DFT results

Within AM05, tetragonal TiAu3In2 in #123 is found to have a density of states within about 0.2 eV of the Fermi level of 0.506 states/eV per atom, a spin polarisation near the Fermi level of 8.87 % and a largest spin moment on one atom of 0.687 μB.
L12 Fe3Ge (+1.6% biaxial strain in (001), no Poisson relaxation) was studied in LDA, where its density of states within about 0.2 eV of the Fermi level equals 0.965 states/eV per atom, its mean Fermi velocity equals 2.175 10⁵ m/s, its spin polarisation near the Fermi level equals -63.51 % and its largest spin moment on one atom equals 2.195 μB. Experimentally, unstrained Fe3Ge (Pm-3m) has an ordered moment of 2.2 μB (for Fe, magnetization and Mossbauer spectroscopy).
Within r2SCAN, L12 VPt3 (under uniaxial strain of +3% in the [001] direction) is found to have a density of states within about 0.2 eV of the Fermi level of 0.944 states/eV per atom, a mean Fermi velocity of 2.894 10⁵ m/s, a spin polarisation near the Fermi level of 60.43 %, a largest spin moment on one atom of 1.746 μB, an energy relative to the unstrained cell of 9.673 meV/atom and a uniaxial stress, positive in tension of 7.006 GPa. Experimentally, unstrained VPt3 (phase not stated) has an ordered moment of 1 μB (for V, 1.7 K, atomically ordered).
tetragonal Ti3C2N in #139 was studied in HISS, where its density of states within about 0.2 eV of the Fermi level equals 0.171 states/eV per atom.
trigonal ZrSeTe in #164 was studied in LDA+SOC, where its density of states within about 0.2 eV of the Fermi level equals 0.270 states/eV per atom.
Within r2SCAN, tetragonal ScZr2Al in #123 is found to have a density of states within about 0.2 eV of the Fermi level of 1.152 states/eV per atom, a mean Fermi velocity of 2.316 10⁵ m/s, a shear modulus (Hill average) of 35.76 GPa, a Young's modulus (Hill average) of 94.30 GPa, an elastic constant C11 of 114.1 GPa and an elastic constant C12 of 74.76 GPa.
Within rSCAN, PdAuIn2 in P-3m1 is found to have a density of states within about 0.2 eV of the Fermi level of 0.412 states/eV per atom and a mean Fermi velocity of 9.463 10⁵ m/s.
orthorhombic Hf3BN2 in #71 ((001) in-plane biaxial strain of -2.25%) was studied in r²SCAN+rVV10, where its density of states within about 0.2 eV of the Fermi level equals 0.220 states/eV per atom, its energy relative to the unstrained cell equals 22.16 meV/atom and its mean in-plane stress, positive in tension equals -13.33 GPa.
tetragonal TaZnAg in #129 (in the TaAuAg lattice) was studied in r2SCAN, where its density of states within about 0.2 eV of the Fermi level equals 0.563 states/eV per atom, its Drude plasma energy (mean over directions) equals 4.924 eV, its Drude plasma energy (in the basal plane) equals 5.534 eV, its Drude plasma energy (along c) equals 3.389 eV, its resistivity times mean free path, ρλ (mean over directions) equals 11.87 10⁻¹⁶ Ω m² and its resistivity times mean free path, ρλ (in the basal plane) equals 9.641 10⁻¹⁶ Ω m².
Os4Al3Si in P4/mmm was studied in PBEsol, where its density of states within about 0.2 eV of the Fermi level equals 0.567 states/eV per atom, its shear modulus (Hill average) equals 133.8 GPa, its Young's modulus (Hill average) equals 343.4 GPa, its elastic constant C11 equals 427.1 GPa, its elastic constant C12 equals 193.1 GPa and its elastic constant C13 equals 184.2 GPa.
orthorhombic Ir3PtAl4 in #47 was studied in LDA (VWN), where its density of states within about 0.2 eV of the Fermi level equals 0.216 states/eV per atom.
Within HSE06, tetragonal Rh2AgZn3 in #123 is found to have a density of states within about 0.2 eV of the Fermi level of 0.194 states/eV per atom, a shear modulus (Hill average) of 63.50 GPa, a Young's modulus (Hill average) of 165.0 GPa, an elastic constant C11 of 195.0 GPa, an elastic constant C12 of 117.2 GPa and an elastic constant C13 of 102.2 GPa.
orthorhombic NiAu2CuSn2 in #71 (4 GPa) was studied in vdW-DF, where its density of states within about 0.2 eV of the Fermi level equals 0.465 states/eV per atom.
tetragonal La2PtCuN in #123 was studied in PBEsol, where its density of states within about 0.2 eV of the Fermi level equals 0.613 states/eV per atom.
Within r2SCAN, hexagonal Hf4C2SbP in #187 is found to have a density of states within about 0.2 eV of the Fermi level of 0.439 states/eV per atom.
Within PBEsol, Ti3O in Cmmm is found to have a density of states within about 0.2 eV of the Fermi level of 0.503 states/eV per atom, a mean Fermi velocity of 3.167 10⁵ m/s, a Drude plasma energy (mean over directions) of 3.580 eV and a resistivity times mean free path, ρλ (mean over directions) of 14.19 10⁻¹⁶ Ω m².
Within LDA, cubic Cd2ScZn in #216 is found to have a density of states within about 0.2 eV of the Fermi level of 0.354 states/eV per atom and a mean Fermi velocity of 6.954 10⁵ m/s.
ZnSn in C2/m was studied in WC, where its density of states within about 0.2 eV of the Fermi level equals 0.388 states/eV per atom.
trigonal YScAu2Ge2 in #156 ((0001) in-plane biaxial strain of +1.6%) was studied in PBEsol (remark: doubtful: the average over energy may be far from the value at the Fermi level itself, and can even change the other way), where its density of states within about 0.2 eV of the Fermi level equals 0.248 states/eV per atom.
trigonal Nb2SnSSe5 in #156 was studied in HSE06+D3(BJ), where its density of states within about 0.2 eV of the Fermi level equals 0.406 states/eV per atom.
orthorhombic V5Al in #65 (10 GPa) was studied in HISS, where its density of states within about 0.2 eV of the Fermi level equals 0.505 states/eV per atom.
ScHf2Cu3 in P4/mmm was studied in PBEsol, where its density of states within about 0.2 eV of the Fermi level equals 1.193 states/eV per atom, its shear modulus (Hill average) equals 33.47 GPa, its Young's modulus (Hill average) equals 91.97 GPa, its elastic constant C11 equals 140.4 GPa, its elastic constant C12 equals 114.3 GPa and its elastic constant C13 equals 106.8 GPa.
Within HSE06, hexagonal MoSe3 in #182 (remark: doubtful: the cell's symmetry or starting geometry may have kept it from a lower structure) is found to have a density of states within about 0.2 eV of the Fermi level of 0.451 states/eV per atom.
Within HSE06, cubic Cd3GeN in #221 is found to have a density of states within about 0.2 eV of the Fermi level of 0.408 states/eV per atom.